Calculated properties

1. hexagonal Mo3NbS2Se6 (P-6m2): r2SCAN+D3(BJ) DOS near EF (about ±0.4 eV) 0.188 states/eV per atom
2. tetragonal AgPt2 (I4/mmm): MN12-L DOS near EF (about ±0.4 eV) 0.970 states/eV per atom
3. Ti2Mo8AlNi (P-1), at 6 GPa: r2SCAN DOS near EF (about ±0.4 eV) 0.899 states/eV per atom
4. Zr10Cu4InGa (Cmmm), at 15 GPa: PBEsol DOS near EF (about ±0.4 eV) 0.734 states/eV per atom
5. tetragonal InTlHf2Sc4 (P4/mmm), +1.5% biaxial strain in (001), no Poisson relaxation: HSE12s DOS near EF (about ±0.4 eV) 0.835 states/eV per atom, strain energy 5.034 meV/atom, average in-plane stress (tensile positive) 2.265 GPa
6. rhombohedral MoRe3S4Te4 (R3m): MS0 DOS near EF (about ±0.4 eV) 0.301 states/eV per atom
7. Fe5Ru4Si3 (Imm2): HISS DOS near EF (about ±0.4 eV) 0.128 states/eV per atom, spin polarization near the Fermi level 42.97 %, largest single-site spin moment (m_max) 3.437 μ_B
8. monoclinic Co2CuFeLa4Ge8 (Cm): HSEsol+SOC DOS near EF (about ±0.4 eV) 0.318 states/eV per atom
9. orthorhombic Al2Ni8P (Immm), +1.2% uniaxial deformation along [100]: r2SCAN DOS near EF (about ±0.4 eV) 0.703 states/eV per atom, strain energy 1.350 meV/atom, uniaxial tensile stress (negative in compression) 3.359 GPa
10. orthorhombic CoWGe (Pnma): PBEsol DOS near EF (about ±0.4 eV) 0.739 states/eV per atom
11. Sr3Ag2Zn2Sb4 (P-3m1), +6.75% shear strain between [1-100] and [0001]: v2-sregTM DOS near EF (about ±0.4 eV) 0.098 states/eV per atom
12. orthorhombic RhFeSrAs2 (F222), F222 atomic arrangement: PBEsol (remark: doubtful: it relaxed to a cell whose proportions differ from the given one's by over 8%) DOS near EF (about ±0.4 eV) 0.523 states/eV per atom, ΔE relative to the I-4m2 configuration -26.68 meV/atom
13. Pb2HfNbO6 (P4/mmm), P4/mmm order with 67% unlike pairs: r2SCAN+SOC DOS near EF (about ±0.4 eV) 0.462 states/eV per atom
14. tetragonal Ga3Np (P4/mmm), +2.25% uniaxial deformation along [110]: LDA (remark: not the ground state) DOS near EF (about ±0.4 eV) 1.845 states/eV per atom, largest single-site spin moment (m_max) 3.308 μ_B [experiment: unstrained Ga3Np (Pm-3m): ordered moment 1.56 μB (polycrystal, for Np, 237Np Mössbauer hyperfine field)]
15. copper(II) aluminate spinel: OFR2 DOS near EF (about ±0.4 eV) 0.449 states/eV per atom, spin polarization near the Fermi level -83.46 %, largest single-site spin moment (m_max) 0.642 μ_B
16. cubic FeLiCs2C6N6 (Fm-3m): MS1 DOS near EF (about ±0.4 eV) 0.255 states/eV per atom, spin polarization near the Fermi level -99.80 %, largest single-site spin moment (m_max) 0.912 μ_B
17. hexagonal Al4Zr5 (P6_3/mcm): r2SCAN+D3(BJ)-ATM DOS near EF (about ±0.4 eV) 0.772 states/eV per atom
18. triclinic C8H6As2O2Te4 (P-1), at p = 1.5 GPa: rev-vdW-DF2 DOS near EF (about ±0.4 eV) 0.131 states/eV per atom
19. NbVS2Se2 (P-3m1), spins ferromagnetic: rVV10 DOS near EF (about ±0.4 eV) 0.620 states/eV per atom, spin polarization near the Fermi level 13.25 %, largest single-site spin moment (m_max) 0.801 μ_B
20. tetragonal V3Se (I-42m), +1.5% uniaxial deformation along [001]: SCAN+rVV10 DOS near EF (about ±0.4 eV) 0.820 states/eV per atom
21. HfZrCu2Ga2 (P-6m2), P-6m2 order with 75% unlike pairs: HSE06 DOS near EF (about ±0.4 eV) 0.364 states/eV per atom
22. MnAl12 (Im-3): HSEsol DOS near EF (about ±0.4 eV) 0.201 states/eV per atom
23. Ca4Co3Ir3Pb2 (R-3m), +2% biaxial strain in the (0001) plane: TASK DOS near EF (about ±0.4 eV) 0.646 states/eV per atom, spin polarization near the Fermi level -32.45 %, largest single-site spin moment (m_max) 1.933 μ_B
24. hexagonal Al3Sc5C (P6_3/mcm): PBEsol DOS near EF (about ±0.4 eV) 0.853 states/eV per atom